Computed values

Compound & Space group & Case & Method & Remark & Result & observed \\
\hline
Hg3Cd5S7Se & P3m1 & - & B1WC & - & theoretical band gap 1.1 eV & - \\
tetragonal CdPb$_{2}$S$_{4}$Sn & P4mm & (001) in-plane biaxial strain of +1% & DFT (r2SCAN) & - & ε$_{zz}$ (z normal to the (001) plane) -0.444 % & - \\
orthorhombic Al$_{5}$Y$_{4}$Zn & Amm2 & - & hybrid DFT (HSE06) & - & average DOS within approximately ±0.2 eV of the Fermi level 0.610 states/eV per atom & - \\
rhombohedral Ga$_{2}$GeO$_{6}$Zn & R3 & - & DFT (LDA) & - & theoretical band gap 2.4 eV & - \\
monoclinic Cl$_{6}$CuIr & C2/m & - & rev-vdW-DF2 & - & mean atomic volume 22 Å^3/atom & - \\
monoclinic C$_{5}$H$_{8}$F$_{4}$N$_{2}$O & C2/c & (001) in-plane biaxial strain of +1.5% & rVV10 & doubtful & effective mass of electrons 2.91 m₀ & - \\
triclinic C$_{2}$H$_{8}$ClNOPb & P$\bar{1}$ & - & GW (G0W0@PBEsol) & - & theoretical band gap 4.1 eV & - \\
cubic GaInNb$_{6}$ & Pm$\bar{3}$ & +2.4% axial strain in the [111] direction & DFT-PBEsol & doubtful: the cells may differ in a second way, such as a distortion that only some of them made, so their differences needn't come from the stated change & average DOS within approximately ±0.2 eV of the Fermi level 1.336 states/eV per atom; elastic strain energy 1.296 meV atom⁻¹ & - \\
triclinic InO$_{4}$Ta & P1 & - & MS2 & - & theoretical E$_{g}$ (direct) 3.251 eV & - \\
C6H11NO5 & P1 & at 1 GPa & r²SCAN+D3(BJ) & - & mean atomic volume 8 Å^3/atom & C6H11NO5 (P1) at ambient pressure: volume 8.15 Å³/atom (150 K, diffraction) \\
Sc2Pt6B & Fm-3m & - & DFT-PBEsol & - & average DOS within approximately ±0.2 eV of the Fermi level 0.721 states/eV per atom & - \\
rhombohedral Mg$_{3}$Ni$_{4}$V & R$\bar{3}$m & - & SevenNet-0 (machine-learned potential) & - & G$_{VRH}$ 20.59 GPa; E$_{VRH}$ 58.29 GPa; elastic stiffness constant C$_{11}$ 158.8 GPa; elastic stiffness constant C$_{12}$ 105.4 GPa; elastic stiffness constant C$_{13}$ 81.61 GPa; elastic stiffness constant C$_{33}$ 179.3 GPa & - \\
PtIn4 & Im-3m & - & PET-OMat-S (machine-learned potential) & - & longitudinal sound velocity v$_{l}$ (polycrystalline) 3.070 km s⁻¹; transverse sound velocity v$_{t}$ of the polycrystalline aggregate 1.240 km s⁻¹; Debye temperature from elastic wave velocities 140.4 K & - \\
tetragonal Al$_{4}$CCa$_{4}$N$_{3}$P$_{4}$ & I4mm & - & hybrid DFT (HSE06) & - & average DOS within approximately ±0.4 eV of the Fermi level 0.215 states/eV per atom & - \\
monoclinic Co$_{4}$GePt$_{4}$Si$_{3}$ & Pm & - & hybrid DFT (HSE06) & doubtful: it includes the strain energy of another functional's geometry & ΔE$_{f}$ -0.5 eV per atom & - \\
orthorhombic Au$_{3}$GaLa$_{4}$ & Pmm2 & - & DFT-PBEsol & - & average DOS within approximately ±0.2 eV of the Fermi level 0.968 states/eV per atom & - \\
tetragonal MgMnZn & P4/nmm & - & DFT-PBEsol & - & bulk modulus B$_{0}$ 89 GPa & - \\
UCdO4 & Cmmm & +0.8% uniaxial strain along [001] & DFT (r2SCAN) & without LO-TO splitting & highest phonon wavenumber at q = 0 (without LO–TO splitting) 721 cm^-1 & - \\
monoclinic C$_{9}$H$_{4}$IN$_{3}$S$_{2}$ & P2$_{1}$/c & - & optB86b-vdW & - & theoretical band gap 1.6 eV & - \\
rhombohedral LaAlO3 & R-3c & +2% biaxial strain in the (10-10) plane & hybrid DFT (HSE06) & - & theoretical band gap 5.3 eV & unstrained LaAlO3 (perovskite, R-3c): band gap 5.6 eV \\
tetragonal Cd$_{2}$InSc$_{3}$ & P4/mmm & (100) in-plane biaxial strain of +1.2% & DFT (r2SCAN) & - & c lattice constant 10.74 Å; mass density 5.911 g/cm^3; mean NN distance 3.060 Å; shortest Cd nearest-neighbour distance 3.044 Å; longest Cd bond length in the first coordination shell 3.070 Å; ε$_{zz}$ (z normal to the (100) plane) -1.621 % & - \\
PbSnSeTe & P3m1 & - & r²SCAN+rVV10 & - & mean atomic volume 37 Å^3/atom & - \\
InBi4Se7 & P-3m1 & +1% biaxial strain in the (0001) plane & r²SCAN+D3(BJ) & - & elastic strain energy 1.032 meV atom⁻¹; avg. in-plane stress (+ = tension) 0.643 GPa & - \\
tetragonal CoMo$_{2}$ & I4/mcm & -2.25% [110] uniaxial strain, lateral dimensions fixed & BEEF-vdW & - & average DOS within approximately ±0.2 eV of the Fermi level 1.121 states/eV per atom & - \\
tetragonal NTaTe & P4/nmm & - & r²SCAN+D3(BJ) & - & average DOS within approximately ±0.2 eV of the Fermi level 0.440 states/eV per atom & - \\
monoclinic CdO$_{7}$Si$_{2}$Zr & C2 & -4.5% axial strain in the [100] direction & TPSS & - & theoretical band gap 4.0 eV & - \\
orthorhombic CN$_{4}$Si$_{2}$ & Aea2 & (010) in-plane biaxial strain of -3% & PET-OMat-S (machine-learned potential) & - & elastic strain energy 14.44 meV atom⁻¹; avg. in-plane stress (+ = tension) -5.699 GPa & - \\
rhombohedral FeO$_{6}$Pb$_{2}$Zn & R3 & -1.5% axial strain in the [0001] direction & vdW-DF-cx & - & average DOS within approximately ±0.2 eV of the Fermi level 0.275 states/eV per atom; spin polarization ratio near the Fermi energy -25.45 %; maximum atom-resolved spin moment 3.669 μ_B & - \\
trigonal Cr$_{3}$N$_{6}$NbZr$_{2}$ & P3m1 & - & TASK & - & net magnetization 0.7 Bohr magnetons per atom & - \\
orthorhombic PtU & Cmcm & (001) in-plane biaxial strain of +2.4% & PBEsol+SOC & doubtful: a label or description may not fit the structure that was computed & maximum atom-resolved spin moment 0.651 μ_B & - \\
cubic Cu$_{3}$Ga & Pm$\bar{3}$m & - & HISS & - & average DOS within approximately ±0.2 eV of the Fermi level 0.223 states/eV per atom; mean Fermi velocity ⟨v$_{F}$⟩ 13.98 10⁵ m/s; G$_{VRH}$ 37.14 GPa; E$_{VRH}$ 101.6 GPa; elastic stiffness constant C$_{11}$ 139.8 GPa; elastic stiffness constant C$_{12}$ 121.7 GPa & - \\
BaCaRuGaO6 & F-43m & - & hybrid DFT (HSE06) & not the ground state & maximum atom-resolved spin moment 1.789 μ_B & - \\